{"compound": "CdZnTe2", "space_group": "P3m1", "system": "at 6 GPa", "method": "DFT (PBEsol)", "directional harmonic mean hole mass ⟨1/mh*⟩⁻¹ [m_e]": 0.226}
{"compound": "CeGa2Al2", "space_group": "I4/mmm", "method": "DFT (PBE)", "net magnetic moment μ [μ_B/atom]": 0.14}
{"compound": "GeBi2Sb2S7", "space_group": "P3m1", "method": "rVV10", "atomic volume [Å³ per atom]": 25.2}
{"compound": "TiWN2", "space_group": "P-6m2", "system": "+2% biaxial strain in the (0001) plane, other dimensions held", "method": "rev-vdW-DF2", "mean Fermi velocity ⟨vF⟩ [10⁵ m/s]": 2.555}
{"compound": "magnesium iodide", "space_group": "R-3m", "system": "-1.5% biaxial strain in the (0001) plane", "method": "HSEsol", "calculated electronic band gap [eV]": 4.05}
{"compound": "Zn5In", "space_group": "R32", "method": "PET-OMAD-S (machine-learned potential)", "atomic volume [Å³ per atom]": 16.6}
{"compound": "Na6InAuS4", "space_group": "R-3", "method": "PET-OMat-S (machine-learned potential)", "polycrystalline shear modulus in the Voigt-Reuss-Hill approximation [GPa]": 6.75, "Hill-averaged Young's modulus [GPa]": 18.27, "elastic stiffness constant C11 [GPa]": 27.14, "elastic stiffness constant C12 [GPa]": 15.16, "elastic stiffness constant C13 [GPa]": 13.56, "elastic stiffness constant C33 [GPa]": 54.58}
{"compound": "beta-tridymite silica", "system": "at 4 GPa", "method": "r2SCAN meta-GGA", "atomic volume [Å³ per atom]": 16.5, "experiment": "SiO2 (P63/mmc) at ambient pressure: volume = 15.23 Å³/atom (diffraction)"}